DFT-r2SCAN gives monoclinic SrLaTiMoO<sub>6</sub> in P2<sub>1</sub>, No. 4 a mean atomic volume of 12.6 Å^3/atom. DFT-PBE predicts that hexagonal Na<sub>2</sub>MgGe in P6<sub>3</sub>/mmc, No. 194 has a mean atomic volume of 24.6 Å^3/atom. r2SCAN+rVV10 predicts that orthorhombic Sr<sub>2</sub>Cu<sub>3</sub>O<sub>5</sub> in Cmmm, No. 65 has a mean atomic volume of 13.0 Å^3/atom. DFT-r2SCAN gives tetragonal ordered Na<sub>0.5</sub>Li<sub>0.5</sub>GaTe<sub>2</sub> in I-4, No. 82 a mean atomic volume of 32.4 Å^3/atom. Experiment gives HBO2 (P21/c) a volume of 8.87 Å³/atom (diffraction). DFT-r2SCAN predicts that HBO2 in P31 has a mean atomic volume of 6.7 Å^3/atom. Measurements on HfSiTe (P4/nmm) find a volume of 21.84 Å³/atom (diffraction). DFT-r2SCAN gives tetragonal HfSiTe (hafnium silicon telluride) in P4/nmm, No. 129 a mean atomic volume of 23.0 Å^3/atom. In the lab, Na2AuSb (Cmcm) shows a volume of 25.62 Å³/atom (diffraction). HSEsol gives orthorhombic Na<sub>2</sub>AuSb in Cmcm, No. 63 a mean atomic volume of 25.4 Å^3/atom. DFT-r2SCAN predicts that tetragonal Ta<sub>3</sub>Mn<sub>3</sub>C in I4<sub>1</sub>md, No. 109 has a mean atomic volume of 14.0 Å^3/atom. Experiment gives CaAlF5 (C2/c) a volume of 13.09 Å³/atom (diffraction). DFT-r2SCAN gives alpha-calcium pentafluoroaluminate in C2/c, No. 15 a mean atomic volume of 13.1 Å^3/atom. r2SCAN+rVV10 predicts that rhombohedral ordered HgTe<sub>0.5</sub>Se<sub>0.5</sub> in R3m, No. 160 has a mean atomic volume of 31.8 Å^3/atom. r2SCAN+U predicts that tetragonal Ni<sub>9</sub>O<sub>10</sub> in P4/m, No. 83 has a mean atomic volume of 9.4 Å^3/atom. DFT-PBE predicts that tetragonal ScMoF<sub>6</sub> in P4/mbm, No. 127 has a mean atomic volume of 16.9 Å^3/atom. DFT-r2SCAN gives Gd2Co5B4 in Fmmm a mean atomic volume of 11.3 Å^3/atom. DFT-r2SCAN predicts that hexagonal KLi<sub>2</sub>Fe<sub>6</sub>Ge<sub>4</sub> in P6/mmm, No. 191 has a mean atomic volume of 15.7 Å^3/atom. DFT-r2SCAN predicts that tetragonal Li<sub>4</sub>Cu<sub>4</sub>O<sub>5</sub> in I4mm, No. 107 has a mean atomic volume of 10.4 Å^3/atom. DFT-r2SCAN gives hexagonal Na<sub>5</sub>Pd<sub>3</sub>Pb<sub>4</sub> in P-62m, No. 189 a mean atomic volume of 24.7 Å^3/atom.